According to DFT (PBEsol), Mg3ZnS2Se2 (P3m1) (on the lattice of Cd3ZnS2Se2) has an electron band mass of 0.20 m₀.

At the r2SCAN meta-GGA level, a 2D slab of niobium diselenide (+2.4% biaxial strain in its plane) shows a WF of 5.78 eV.

According to SevenNet-0 (machine-learned potential), orthorhombic ordered BaSi1.5Ge0.5 (C222_1) has an E_form of -0.43 eV/atom.

According to MS2, LaYH6O6 (P-6) (-1.2% biaxial strain in the (0001) plane) has an electron band mass of 0.57 m₀.

According to MACE-MPA-0 (machine-learned potential), ScInTiSiO7 (P1) (remark: without LO-TO splitting) has a top zone-centre optical mode of 919 cm^-1.

At the PBEsol+U level, tetragonal WO2Se (P4/mmm) shows an average volume per atom of 17.9 A^3/atom.

At the DFT (PBE) level, GaAlPSb (R3m) (+1% biaxial strain in the (0001) plane) shows an elastic strain energy of 2.020 meV atom⁻¹ and an average of the two in-plane principal stresses (tension taken as positive) of 1.334 GPa.

According to DFT (PBE), trigonal RePbSe4 (P3m1) (at 0.5 GPa) has a mean density of states in a window of roughly ±0.2 eV centred on EF of 0.718 states/eV per atom, a degree of spin polarisation around EF of 21.00 % and a largest atomic spin magnetic moment of 1.029 μ_B.

According to DFT (PBEsol), cubic perovskite barium ruthenate (Pm-3m) has an E_form of -1.85 eV/atom.

At the DFT (PBEsol) level, tetragonal ordered Zr0.25Ti0.75N (I4/mmm) shows a ρ_calc of 6.016 g/cm3, a mean nearest-neighbour (NN) spacing of 2.138 Å, a unit-cell edge length a of 4.318 Å and a c of 17.22 Å.

At the vdW-DF-cx level, trigonal ordered Mg0.5Zn0.5Se (P3m1) (-1.6% biaxial strain in the (0001) plane) shows a calculated direct gap Eg,dir of 1.782 eV.

According to DFT (PBE), Al2NP (P3m1) has a lowest optical phonon frequency at Γ (imaginary shown as negative) of 148.5 cm^-1.

According to DFT (PBEsol), wurtzite BP (P63mc) (at 7.5 GPa) has a lowest optical phonon frequency at Γ (imaginary shown as negative) of 206.2 cm^-1 and an average high-frequency dielectric constant of 9.261. Measurements on BP (F-43m) at ambient pressure find an electronic permittivity of 7.8 (300 K).

According to WC, orthorhombic Cs4HFCl2 (Cmmm) (remark: doubtful) has a hole effective mass mh* harmonically averaged over directions of 7.569 m₀.

At the DFT (PBEsol) level, monoclinic Cu3HfO4 (P2/m) (at 1.5 GPa) shows a mean density of states in a window of roughly ±0.2 eV centred on EF of 0.416 states/eV per atom, a degree of spin polarisation around EF of -58.68 % and a largest atomic spin magnetic moment of 0.482 μ_B.

According to DFT-LDA, B2 CuSc has a bulk elastic modulus of 108 GPa.

At the DFT (PBE) level, hexagonal AgTi2 (P6_3/mmc) shows a mean density of states in a window of roughly ±0.2 eV centred on EF of 1.320 states/eV per atom, a degree of spin polarisation around EF of 19.49 %, a largest atomic spin magnetic moment of 0.771 μ_B, a direction-averaged ωp of 3.213 eV, a Drude ħω_p (ab-plane component) of 2.306 eV and an intraband plasma energy for polarisation parallel to the c axis of 4.510 eV.

At the DFT (PBE) level, trigonal YLa5O9 (P3m1) (remark: doubtful) shows a hole effective mass mh* harmonically averaged over directions of 4.498 m₀.

At the GLLB-SC level, hexagonal WSeTe (P-6m2) (+3% biaxial strain in the (0001) plane) shows an electron band mass of 0.42 m₀.

At the r2SCAN meta-GGA level, ZnSiO3 (Imm2) (started as Cm) shows a static dielectric constant κ of 12.3.

At the PET-OMat-S (machine-learned potential) level, orthorhombic HfNb2Si6 (C222) shows a lowest optical phonon frequency at Γ (imaginary shown as negative) of 108.8 cm^-1.

At the DFT (PBE) level, vacancy-ordered double perovskite cesium hexachloroplumbate(IV) (+2.25% uniaxial strain along [111]) shows an average volume per atom of 35.7 A^3/atom. As measured, unstrained Cs2PbCl6 (Fm-3m) has a volume of 31.38 Å³/atom (diffraction).

At the DFT (PBEsol) level, orthorhombic Al2LuLaO6 (Imm2) (-1.5% biaxial strain in the (100) plane, other dimensions held) shows an electron band mass of 0.79 m₀.

According to HSE06@PBE, a 2D slab of LaOBiS2 has a calculated band-gap energy of 1.31 eV.